{"formula": "(101̄1)-oriented HfNi₆Si₆ surface", "sg": "P6/mmm", "case": "film 7.4 angstroms in thickness", "xc": "PBEsol", "work function [eV]": 4.91}
{"formula": "Ti₄Nb₃", "sg": "I4/mmm", "xc": "PBEsol", "atomic volume [Å³ per atom]": 16.9}
{"formula": "Ga₅AlAs₅Sb", "sg": "Cm", "case": "Bi-on-Sb substitution, 1-in-4 replacement", "xc": "DD-r2SCANH", "calculated widest gap in the density of states around EF [eV]": 1.240, "calculated energy of the lowest unoccupied state relative to the highest occupied state [eV]": 1.240}
{"formula": "Rb₂Zn₂OS₂", "sg": "C2/m", "case": "neutral Zn vacancy, 28-atom cell, μi = μi(pure element)", "xc": "GAM", "remark": "doubtful: it includes the strain energy of another functional's geometry", "formation energy [eV]": 3.72}
{"formula": "Cd₂ZnO₃", "sg": "Imm2", "case": "Ga-on-Cd substitution, 1-in-10 replacement", "xc": "r²SCAN", "ΔE_sub [eV]": -2.09}
{"formula": "CaAgGe₂", "sg": "Pnma", "case": "Hf-on-Ca substitution, 1-in-8 replacement", "xc": "PBEsol", "D(E) averaged from about 0.4 eV below to about 0.4 eV above EF [states/eV per atom]": 0.261}
{"formula": "(001)-oriented Tl₂CdGeSe₄ surface", "sg": "I4̄2m", "case": "film 6.7 angstroms in thickness", "xc": "PET-OMAD-S (machine-learned potential)", "γ_surf [J/m2]": 0.68}
{"formula": "Ti₂NbGe", "sg": "P2₁/m", "xc": "BEEF-vdW", "remark": "doubtful: it includes the strain energy of another functional's geometry", "enthalpy of mixing ΔH_mix from the Cmcm end members Ti₃Ge and Nb₃Ge [meV atom⁻¹]": 10.14}
{"formula": "(110)-oriented MgTaIrZn surface", "sg": "F4̄3m", "case": "film 4.4 angstroms in thickness", "xc": "PBEsol", "γ_surf [J/m2]": 1.72}
{"formula": "stannite Cu₂HgSnTe₄", "case": "Bi-on-Hg substitution, 1-in-4 replacement", "xc": "r²SCAN", "ΔE_sub [eV]": 1.07}
{"formula": "ScMnPt₂", "sg": "P4/mmm", "case": "neutral Mn-on-Sc antisite defect, simulation box of 32 atoms", "xc": "r2SCAN+rVV10", "D(E) averaged from about 0.4 eV below to about 0.4 eV above EF [states/eV per atom]": 0.308, "spin polarization around the Fermi energy [%]": -56.64, "net μ_spin per cell [μ_B]": 37.27, "highest spin moment of any atom [μ_B]": 4.231}
{"formula": "FeCoPtNi", "sg": "R3m", "xc": "r²SCAN", "total magnetic moment per atom [μB/atom]": 1.48, "measured": "FeCoPtNi (alloy, Fm-3m): saturation moment per atom 1.452 μB (50 K, isothermal magnetization)"}
{"formula": "In2Ga2S5Se", "sg": "C2", "case": "(100) surface, 4.6 Å film", "xc": "PBEsol", "electron affinity [eV]": 5.22}
{"formula": "Hf3Zr2Se10", "case": "sheet", "xc": "r²SCAN", "IP [eV]": 5.96}
{"formula": "V₂MoSi", "sg": "P4₂/mmc", "case": "Hf-on-vanadium substitution, 1-in-16 replacement", "xc": "r²SCAN", "ΔE_sub [eV]": 1.05}
{"formula": "(110)-oriented HfPd₂Au surface", "sg": "P4/mmm", "case": "film 4.8 angstroms in thickness", "xc": "HSE06", "work function [eV]": 4.35}
{"formula": "(100)-oriented VCr₇ surface", "sg": "I4/mmm", "case": "film 6.0 angstroms in thickness", "xc": "PET-OMat-S (machine-learned potential)", "γ_surf [J/m2]": 3.19}
{"formula": "Sr5Se4Te", "sg": "I4/m", "case": "(100) surface, 5.0 Å film", "xc": "PBEsol+D3(BJ)", "electron affinity [eV]": 1.57}
{"formula": "TaVSi", "sg": "P4/nmm", "xc": "r2SCAN+SOC", "atomic volume [Å³ per atom]": 14.5}
{"formula": "(010)-oriented SrCF surface", "sg": "C2/m", "case": "film 6.1 angstroms in thickness", "xc": "HSE06", "electron affinity [eV]": 0.87}
{"formula": "AlB2-type VB₂", "sg": "P6/mmm", "case": "Gd-on-vanadium substitution, 1-in-8 replacement", "xc": "r²SCAN", "remark": "doubtful", "D(E) averaged from about 0.4 eV below to about 0.4 eV above EF [states/eV per atom]": 0.370, "spin polarization around the Fermi energy [%]": -12.11, "net μ_spin per cell [μ_B]": 5.076, "highest spin moment of any atom [μ_B]": 6.894}
{"formula": "SrMg₂Y", "sg": "P4/mmm", "case": "neutral Y-on-Sr antisite defect, simulation box of 32 atoms", "xc": "r2SCAN+SOC", "D(E) averaged from about 0.4 eV below to about 0.4 eV above EF [states/eV per atom]": 0.899}
{"formula": "MgCd₂SSe₂", "sg": "P3m1", "xc": "PBEsol", "atomic volume [Å³ per atom]": 20.7}
{"formula": "Nb₂WSi₂", "sg": "P4/mbm", "xc": "LDA", "E_f [eV per atom]": -0.53}